First-principles data

| Formula | Space group | Case | Theory | Remark | Result | experiment |
|---|---|---|---|---|---|---|
| GaAl2P3 | P3m1 | - | PBEsol | - | calculated band gap 1.5 eV | - |
| AlNbO4 | Pbcn | - | PBEsol | - | shear sound speed (polycrystalline) 4.785 km s⁻¹; θD^el 737.3 K | - |
| TaMnB2 | Amm2 | +1.5% biaxial (010) strain at constant perpendicular cell length | MACE-MPA-0 (machine-learned potential) | doubtful: it relaxed to a cell whose proportions differ from the given one's by over 8% | strain-induced change in total energy 8.553 meV atom⁻¹; average of the two in-plane principal stresses (tension taken as positive) 8.999 GPa | - |
| MnPdAs2O7 | C2/c | - | PBE+U | - | magnetization M 0.0 μB/atom | - |
| SrBi2Te4 | - | 2D slab | HSE06@PBE | - | electron affinity χ 4.1 eV | - |
| ordered Mg0.5Cd0.5Ag | Fm-3m | - | PBE | - | density of states within about 0.2 eV of the Fermi energy 0.261 states/eV per atom; Fermi velocity averaged over the Fermi surface 13.78 10⁵ m/s | - |
| HgZn2SeTe2 | P3m1 | (10-10) in-plane biaxial strain of +1.5% | PBEsol | - | volume 29 Å³/atom | - |
| TlInNP | R3m | P = 3 GPa | PBE+D3(BJ) | doubtful | Fermi velocity averaged over the Fermi surface 3.974 10⁵ m/s | - |
| MgY2Te4 | P-6m2 | - | MS2 | doubtful: it includes the strain energy of another functional's geometry | heat of formation -1.1 eV atom⁻¹ | - |
| Hf2ZrSSe5 | P3m1 | (0001) in-plane biaxial strain of +1.6% | LDA | - | strain-induced change in total energy 5.132 meV atom⁻¹; average of the two in-plane principal stresses (tension taken as positive) 2.247 GPa | - |
| GaSc3N4 | P-6m2 | - | PET-MAD-S 1.6 (machine-learned potential) | - | heat of formation -1.6 eV atom⁻¹ | - |
| TiSi3O8 | R3m | - | WC | doubtful: it includes the strain energy of another functional's geometry | heat of formation -2.8 eV atom⁻¹ | - |
| α-PbO2-type SnO2 | Pbcn | - | SevenNet-l3i5 (machine-learned potential) | - | volume 12 Å³/atom | SnO2 (P42/mnm): volume = 11.92 Å³/atom (diffraction) |
| NbWS4 | P-3m1 | - | LDA | doubtful | density of states within about 0.4 eV of the Fermi energy 0.348 states/eV per atom | - |
| CsAlSiO4 | P1 | - | PBEsol | - | volume 16 Å³/atom | CsAlSiO4 (Pna21): volume = 16.22 Å³/atom (diffraction) |
| ordered CuI0.25Cl0.75 | P-43m | (111) in-plane biaxial strain of -1% | GLLB-SC | - | average electron effective mass 0.27 m₀ | - |
| Pb2BiNbO6 | P4/mmm | - | MACE-MPA-0 (machine-learned potential) | without LO-TO splitting | highest phonon wavenumber at q = 0 (without LO–TO splitting) 690 1/cm | - |
| C | Fd-3m | +2% biaxial (001) strain at constant perpendicular cell length | PBEsol | - | mean NN distance 1.561 Å; minimum first-shell distance around C 1.561 Å; distance from carbon to the furthest atom in its first coordination sphere 1.561 Å | - |
| K2TaNbO6 | P4mm | +1.5% strain applied along the [100] axis | GW (G0W0@PBE) | - | calculated band gap 2.6 eV | unstrained KTa0.5Nb0.5O3 (alloy): band gap = 3.6 eV |
| In2Ga2As3Sb | R3m | +1.5% strain applied along the [0001] axis | SevenNet-l3i5 (machine-learned potential) | - | volume 28 Å³/atom | - |
| ordered W0.25Mo0.75N | P-3m1 | -0.75% strain applied along the [0001] axis | PET-MAD-S 1.6 (machine-learned potential) | - | strain-induced change in total energy 0.854 meV atom⁻¹; longitudinal stress in uniaxial tension (+) or compression (−) -3.641 GPa | - |
| alpha-WO3 | P4/nmm | (110) in-plane biaxial strain of -1.5% | PBEsol | - | lowest Γ-point phonon frequency excluding acoustic modes (imaginary reported as negative) -218.1 1/cm | - |
| Li2AgAl | Fm-3m | - | PBEsol | - | bulk modulus B 49 GPa | - |
| Sr2ZrTiO6 | Pmm2 | - | r2SCAN | - | volume 13 Å³/atom | - |